[PET-MAD-S 1.6 (machine-learned potential)] ScIn2GaN4 (P3m1): V/N = 14 Å3/atom
[PBE+D3] 6H-SiC, sheared by +5.4% between the [112̄0] and [0001] axes: calculated Eg (direct) = 3.071 eV; vs experiment: unstrained SiC (cubic, F-43m): smallest direct gap = 6.0 eV (300 K)
[PBE+U] Eu₃Tl₄Si₆ (P3̄m1): V/N = 26 Å3/atom
[PBE] W₂VCrN₄ (Pmm2), uniaxial strain ∥ [100]: +2%: V/N = 10 Å3/atom
[PBE] TiMo₃CN₃ (P3m1), (112̄0) in-plane biaxial strain of -1.5%: DOS within ~0.4 eV of EF = 0.447 states/eV per atom, E_strain = 10.28 meV atom⁻¹, average in-plane stress (σxx + σyy)/2 (tensile > 0) = -10.77 GPa
[PBE] Cu₂Mn₂AsSb (P4mm): net magnetic moment μ = 0.0 μB/atom
[HSE06@PBE] Mg3S2Se (P-3m1), -2% biaxial strain in the (11-20) plane: calculated Eg (direct) = 4.224 eV
[optB86b-vdW] W₃NbS₄Te₄ (Pm), (010) in-plane biaxial strain of -2.4%: DOS within ~0.4 eV of EF = 0.338 states/eV per atom
[PBE+U] MnBi₂VO₆ (C2/c): V/N = 13 Å3/atom
[GFN1-xTB (tight binding)] Ti₃O₅ (C2/m), (100) in-plane biaxial strain of -1%: V/N = 10 Å3/atom; vs experiment: unstrained Ti3O5 (C2/m): volume = 10.93 Å³/atom (diffraction)
[r2SCAN] V₆As₅P (P6̄2m): calculated bandgap = 0.0 eV
[HSE06@PBE] GaP (Pa3̄): calculated bandgap = 0.8 eV; vs experiment: GaP (F-43m): band gap = 2.24 eV (p-type)